Benchmark for C6H16I4N2Pb (P21/c)

### Volume
| source | value | notes |
|---|---|---|
| r2SCAN+rVV10 | 14.74 Å³/atom | calculated |
| lab | 15.28 Å³/atom | 173 K, diffraction |